Formula & Symmetry & Case & Theory & Volume [Å³ per atom] & experimental value \\
\hline
hexagonal Nb$_{4}$TaCN$_{4}$ & #187 & - & rev-vdW-DF2 & 11.1 & - \\
chalcopyrite AgGaS$_{2}$ & #122 & (001) biaxial strain, ε = -1.5% & optB88-vdW & 22.4 & unstrained AgGaS2 (I-42d): volume = 21.30 Å³/atom (diffraction) \\